DFT results

Within rev-vdW-DF2, the (010) surface of Rb2AgNbS4 [Fddd] (16.9 Å film) is found to have a theoretical Eg (direct) of 1.669 eV.
a Cu2SnS2Se(110) slab [#36] (film 11.6 angstroms in thickness) was studied in optB86b-vdW, where its theoretical Eg (direct) equals 0.186 eV.
an InAl4P5(100) slab [#82] (film 13.1 angstroms in thickness) was studied in HSE06, where its theoretical Eg (direct) equals 1.346 eV.
Within HISS+SOC, the (110) surface of SnPtO4 [I41md] (11.6 Å film) is found to have a theoretical Eg (direct) of 2.834 eV.
Within HSE12s+SOC, an Ag2GeTe3(100) slab [#44] (film 8.9 angstroms in thickness) is found to have a theoretical Eg (direct) of 0.947 eV.
an Y2NiGe(010) slab [#11] (film 4.1 angstroms in thickness) was studied in HSE06, where its theoretical Eg (direct) equals 0.375 eV.
Within r2SCAN+D3(BJ), 3R-Lu2CCl2 is found to have a theoretical Eg (direct) of 1.344 eV.
The (110) surface of K2LiInAs2 [Cmce] (9.9 Å film) was studied in PBEsol+D3(BJ), where its theoretical Eg (direct) equals 0.799 eV.
The (11-20) surface of Ba4N2HBr [R-3m] (4.0 Å film) was studied in HSE06, where its theoretical Eg (direct) equals 1.656 eV.
a TeSe5(100) slab [#5] (film 15.8 angstroms in thickness) was studied in HSE06@PBE, where its theoretical Eg (direct) equals 1.063 eV.
Within HSE06, a PbGeTeO6(11-20) slab [#149] (film 10.2 angstroms in thickness) is found to have a theoretical Eg (direct) of 4.035 eV.
Within HISS+SOC, a cesium tin fluoride(010) slab [#62] (film 4.5 angstroms in thickness) is found to have a theoretical Eg (direct) of 5.623 eV.
Within HSE12, thallium triiodide [#62] is found to have a theoretical Eg (direct) of 2.942 eV.
CdSnGe2O6 [#15] was studied in HSE06, where its theoretical Eg (direct) equals 2.151 eV.
Within HSE06, the (11-20) surface of Cs5AuAs2 [R-3m] (12.3 Å film) is found to have a theoretical Eg (direct) of 0.583 eV.
In experiments on bulk BiNbO4 (P-1), the band gap is 3.36 eV (powder, diffuse reflectance). Within HSE12, a bismuth niobate(001) slab [#88] (film 8.4 angstroms in thickness) is found to have a theoretical Eg (direct) of 4.698 eV.
a PbCd3Se2Te2(010) slab [#38] (film 10.1 angstroms in thickness) was studied in HSE06, where its theoretical Eg (direct) equals 2.354 eV.
an AuGaSe2(010) slab [#33] (film 8.5 angstroms in thickness) was studied in r²SCAN, where its theoretical Eg (direct) equals 2.275 eV.
Within HSE06, an yttrium disulfide(010) slab [#12] (film 6.4 angstroms in thickness) is found to have a theoretical Eg (direct) of 2.626 eV.
a RbNaSe(100) slab [#129] (film 9.6 angstroms in thickness) was studied in HSEsol, where its theoretical Eg (direct) equals 2.571 eV.
Within LDA, a K2CdSnS4(100) slab [#82] (film 18.1 angstroms in thickness) is found to have a theoretical Eg (direct) of 1.735 eV.
Within GW (G₀W₀@r2SCAN), a Li2TiN2(11-20) slab [#164] (film 4.6 angstroms in thickness) is found to have a theoretical Eg (direct) of 2.834 eV.
Within rev-vdW-DF2, a two-dimensional structure of platinum disulfide [#61] (layer count 1) is found to have a theoretical Eg (direct) of 1.945 eV.
Within HSE06, a Zn6S5Se(10-10) slab [#157] (film 11.4 angstroms in thickness) is found to have a theoretical Eg (direct) of 3.508 eV.